DFT results

Formula	Symmetry	System	Theory	Calculated smallest direct gap [eV]	experimental value
In3Ga3Al2N8	Cm	-3% biaxial strain in the (100) plane	r²SCAN	1.014	-
argutite (GeO2)	-	+1.5% uniaxial strain along [110], other dimensions held	GGA-PBE	1.072	unstrained GeO2 (rutile, P42/mnm): band gap = 4.68 eV
ordered Cd0.5Zn0.5S	R3m	-	HSE06@PBE	2.306	-
ordered Cs0.5Li0.5TaO3	P4/mmm	-	HSE06@PBE	3.780	-
M-YTaO4	-	-	RPBE	4.242	optical gap = 5.0 eV (single crystal, absorption edge from Tauc plots of polarized transmittance)
ordered Sn0.25Si0.75O2	Immm	+3% biaxial strain in the (010) plane	PBE+D3	2.721	-
Ca2ScVO6	I4/m	+2% biaxial strain in the (001) plane, other dimensions held	HSE	2.800	-
MgSnO2	P4mm	at 4 GPa	DFT-LDA	1.720	-